With r²SCAN+rVV10, we obtain for RhBi4 (C2/m) a density of states within about 0.4 eV of the Fermi energy of 0.512 states/eV per atom.
With rVV10, we obtain for MoVS3Te (P3m1) a lattice parameter a of 3.314 Å and a unit-cell edge length c of 25.26 Å.
Calculations on a sheet of SnZnSeTe with SOGGA (remark: doubtful) yield an ionization potential (IP) of 5.90 eV.
Calculations on a neutral missing N atom (site 2 of 2) in Ti3CN2 (P4/nmm) (48-atom supercell) with MS-B86bl yield a density of states within about 0.4 eV of the Fermi energy of 0.322 states/eV per atom.
Calculations on a neutral missing S atom (next to 3 Ge) in SnGe6S3Te4 (Cm) (relative to the pure elements, supercell of 28 atoms) with TM (remark: doubtful: it includes the strain energy of another functional's geometry) yield a formation energy E_f of 1.64 eV.
With DFT (r2SCAN), we obtain for a neutral missing Ca atom in Ca2Cu3ZnGe4 (P-4m2) (30-atom supercell) a density of states within about 0.4 eV of the Fermi energy of 0.345 states/eV per atom.
When SrCuO2 (Cmcm) is measured, a = 3.57, b = 16.32, c = 3.91 Å (300 K, on the paper's own axes). With DFT (r2SCAN), we obtain for SrCuO2 (Cmcm) a lattice parameter a of 3.597 Å, a unit-cell parameter b of 16.18 Å and a unit-cell edge length c of 3.918 Å.
With DFT (r2SCAN), we obtain for a neutral C vacancy (next to 2 Nb, 3 Ta and 1 Ti) in Ta3Nb2TiC6 (P-1) (24-atom cell) a mean outward relaxation of the nearest neighbours around the defect of 0.056 Å and a largest displacement magnitude among host-lattice atoms of 0.076 Å.
Calculations on ordered Sc0.25In0.5Al0.25N (P3m1) with r²SCANh yield a calculated maximum bandgap in the neighbourhood of the Fermi energy of 1.932 eV and a calculated gap between the highest occupied and lowest unoccupied levels of 1.932 eV.
With MACE-MPA-0 (machine-learned potential), we obtain for Ru2ZnO6 (P4_2/mnm) a V/N of 11.1 Å3/atom.
With DFT (r2SCAN), we obtain for the (010) surface of La2AlSi (Amm2) (4.5 Å film) (remark: doubtful) a density of states within about 0.2 eV of the Fermi energy of 1.119 states/eV per atom.
With DFT (r2SCAN), we obtain for FeRu4CoAl6 (Amm2) (remark: not the ground state) a density of states within about 0.4 eV of the Fermi energy of 0.448 states/eV per atom, a DOS spin polarization near EF of -24.18 %, a largest on-site spin moment of 2.497 μ_B and an enthalpy of mixing ΔH_mix from the Cmmm end members Fe5CoAl6 and Ru5CoAl6 of -40.64 meV/atom.